Simulation summary

At the HSE06 level, HfPbSiO5 (space group C2/c, monoclinic) (-0.75% biaxial strain in the (100) plane) shows a computed direct band gap of 4.878 eV and a harmonic average of the effective mass of holes over crystal directions of 1.070 m₀. According to LC-ωPBE+SOC, AuSr2P (space group R3m, rhombohedral) has a computed direct band gap of 5.031 eV, a Hill shear modulus of 16.18 GPa, a Young's modulus (Voigt–Reuss–Hill average) of 41.27 GPa, a C11 of 61.66 GPa, a C12 of 22.43 GPa and a C13 of 16.23 GPa. Experiment gives CdO (rocksalt, Fm-3m) a smallest direct gap of 2.3 eV (optical band gap). According to HSE06, wurtzite cadmium oxide (started as wurtzite) has a computed direct band gap of 1.114 eV. According to evGW@r2SCAN, Sn2SeTe (space group Pmn21, orthorhombic) has a computed direct band gap of 1.169 eV. According to GAM, In4Al2PAs5 (space group P3m1) (remark: doubtful: the gap is so narrow that the bands may be crossed or inverted) has a computed direct band gap of 0.117 eV. According to DD-r2SCANH, WCuRbO4 (space group I-4, tetragonal) (-1.5% biaxial strain in the (001) plane) has a computed direct band gap of 4.655 eV. At the r2SCANh level, BiLuC3N6 (space group R3, rhombohedral) (+2% biaxial strain in the (0001) plane, other dimensions held) shows a computed direct band gap of 3.992 eV. According to SG4, Al7N2P5 (space group I-4m2, tetragonal) has a computed direct band gap of 0.933 eV. At the HSEsol level, CoSb2-type iridium pernitride (-0.75% biaxial strain in the (100) plane) shows a computed direct band gap of 1.769 eV. At the HSE06 level, In2Al3As4Bi (space group I-4m2, tetragonal) shows a computed direct band gap of 0.905 eV. According to r2SCAN+D3(BJ)-ATM, Rb2TeSeS4 (space group P1) (-2.4% uniaxial strain along [001]) has a computed direct band gap of 1.511 eV. At the HSE06 level, Sn2Ba3O7 (space group Cmmm, orthorhombic) (-2.4% biaxial strain in the (100) plane, other dimensions held) shows a computed direct band gap of 3.845 eV. According to evGW0@r2SCAN, ScAu5S4 (space group P-1, triclinic) has a computed direct band gap of 1.412 eV. In experiments on unstrained BiCuS2 (Pnma), the band gap is 1.65 eV (approximate value). According to HSE06, BiCuS2 (space group I-42d, tetragonal) (on the lattice of CuInS2) has a computed direct band gap of 0.980 eV. According to LDA (VWN), Na9NTe3 (space group Pm-3m, cubic) has a computed direct band gap of 0.733 eV. According to DSH, C12H12F12 (space group P-1, triclinic) has a computed direct band gap of 11.18 eV. At the HSE06+D3 level, AuCl3 (space group P21/c) (+1% biaxial strain in the (001) plane, other dimensions held) shows a computed direct band gap of 2.739 eV. According to HSE06+D3(BJ), C24H16F4I2N2 (space group P-1, triclinic) has a computed direct band gap of 4.234 eV and a harmonic average of the effective mass of holes over crystal directions of 2.958 m₀. According to r²SCAN, Sn4SiCGe4 (space group P1, triclinic) (at 2 GPa) has a computed direct band gap of 0.245 eV. According to r2SCAN+D3(BJ), C7H5N3S6 (space group P-1, triclinic) has a computed direct band gap of 0.564 eV. According to r²SCAN, Zn2HgCdSe4 (space group Pm, monoclinic) has a computed direct band gap of 0.802 eV. According to DD-PBE0, C6H6N2OS2 (space group P21, monoclinic) has a computed direct band gap of 3.864 eV. In experiments on TeO2 (P41212), the smallest direct gap is 3.79 eV (alpha-TeO2 (paratellurite), powder, diffuse reflectance spectroscopy). According to LDA, α-tellurium dioxide (space group P41212, tetragonal) has a computed direct band gap of 2.998 eV. At the HSE06@PBE level, Zr3HfO8 (space group P1, triclinic) shows a computed direct band gap of 6.107 eV. According to ωB97X, YbTlSe2 (space group P63/mmc, hexagonal) (remark: 4f levels left out) has a computed direct band gap of 6.785 eV. According to LDA, Na2HCl (space group P4/mmm, tetragonal) has a computed direct band gap of 3.540 eV. According to PBEsol, Al3In4P6Sb (space group R3m, rhombohedral) (on the lattice of In4Ga3P6Sb) has a computed direct band gap of 0.405 eV. At the HSE06 level, Zn4BeMgS6 (space group Cm, monoclinic) (-1% uniaxial strain along [100]) shows a computed direct band gap of 3.841 eV, a harmonic average of the effective mass of holes over crystal directions of 0.622 m₀, a strain energy Es of 0.609 meV per atom and a uniaxial stress σ (positive in tension) of -0.919 GPa. As measured, unstrained InSb (ZnS type, F-43m) has a band gap of 0.17 eV (298 K). At the HSE12s level, wurtzite indium antimonide (-1.2% uniaxial strain along [0001]) shows a computed direct band gap of 0.489 eV, a strain energy Es of 1.379 meV per atom and a uniaxial stress σ (positive in tension) of -1.062 GPa. According to HSE06, LiBi2NbO6 (space group P21/c) has a computed direct band gap of 3.435 eV and a harmonic average of the effective mass of holes over crystal directions of 0.842 m₀. At the PBEsol level, Pt2K2RbCsTe4 (space group C2, monoclinic) (-1% biaxial strain in the (010) plane) shows a computed direct band gap of 1.228 eV. According to OFR2, ZnCd3Te4 (space group R3m, rhombohedral) has a computed direct band gap of 0.830 eV.